First-principles data

* InSn (P4/mmm), ε_[100] = +1%, uniaxial: optPBE-vdW (remark: doubtful: the k-mesh, or the interpolation on it, may be too coarse) energy relative to the unstrained cell 0.595 meV/atom, uniaxial stress, positive in tension 0.530 GPa
* Hf<sub>2</sub>NbGa (P4/mmm): MS-B86bl density of states within about 0.2 eV of the Fermi level 0.978 states/eV per atom, mean Fermi velocity 3.682 10⁵ m/s
* Mg2Si (Fm-3m), +2% biaxial strain in the (111) plane: DFT-HSE06 calculated band gap 0.49 eV; vs experiment: unstrained Mg2Si (Fm-3m): band gap = 0.77 eV (extrapolated to 0 K)
* In<sub>4</sub>GaBSb<sub>6</sub> (C222): DFT (LDA) density of states within about 0.4 eV of the Fermi level 0.095 states/eV per atom